DFT results

HSE06+D3 run on orthorhombic La4O4Se3 in Amm2, No. 38 finished: volume per atom = 20 Å^3/atom; vs experimental value: volume 21.19 Å³/atom (diffraction)
HSEsol run on tetragonal LiLuO2 in I41/amd, No. 141 finished: volume per atom = 12 Å^3/atom